Q: What does DFT (LDA) give for gallium(III) nitride?
A: The atomic volume is 11.5 Å3/atom.
In experiments on it, the volume is 11.52 Å³/atom (diffraction).